First-principles data

Crystal  Symmetry  Case  measured  Functional  Average volume per atom [Å³/atom]
triclinic C$_{14}$H$_{18}$Br$_2$N$_2$Pd  P$\bar{1}$, no. 2  at 2 GPa  C14H18Br2N2Pd (P-1) at ambient pressure: volume = 10.39 Å³/atom (100 K, diffraction)  rVV10  9.1
C4H10Cl2N6O4Zn  P21/c  at 8 GPa  C4H10Cl2N6O4Zn (P21/c) at ambient pressure: volume = 10.23 Å³/atom (diffraction)  r²SCAN  8.4
tetragonal Y$_2$TeO$_6$  I$\bar{4}$2m, no. 121  -  Y2TeO6 (P212121): volume = 13.08 Å³/atom (293 K, diffraction)  MACE-MPA-0 (machine-learned potential)  14.8
trigonal Al$_2$TiLa$_3$O$_9$  P$\bar{3}$m1, no. 164  -3% biaxial strain in the (11-20) plane  -  MACE-MPA-0 (machine-learned potential)  11.0
hexagonal SrNaSb  P6$_3$/mmc, no. 194  -  -  HSE12  31.7
CsNa2As  Fm-3m  -  -  PBEsol+D3  27.9
monoclinic VOI  P2/c, no. 13  -  -  rVV10  20.4
rhombohedral RhIr$_3$CaSr  R3m, no. 160  -  -  PET-OMat-S (machine-learned potential)  18.8
trigonal TiBaO$_3$  P3m1, no. 156  -  TiBaO3 (R3m): volume = 12.83 Å³/atom (diffraction)  SevenNet-l3i5 (machine-learned potential)  14.2
trigonal Zn$_2$LaSrSi$_2$  P$\bar{3}$m1, no. 164  +2.25% biaxial strain in the (0001) plane  -  GGA-PBEsol  23.0
tetragonal W$_2$TiTa  P4/mmm, no. 123  -  -  PET-OMat-S (machine-learned potential)  16.6
trigonal GaIn$_3$Te$_4$  P3m1, no. 156  -  -  rev-vdW-DF2  34.7
orthorhombic Pt$_6$TaTi$_5$  Cmmm, no. 65  -  -  GGA-PBEsol  15.1
BaSrNi6  R-3m  -  -  GGA-PBEsol  18.1
monoclinic PbGeAl$_2$F$_{10}$  C2, no. 5  -  -  GGA-PBEsol  13.6
tetragonal WAg$_4$O$_5$  I4/m, no. 87  -  -  SG4  13.4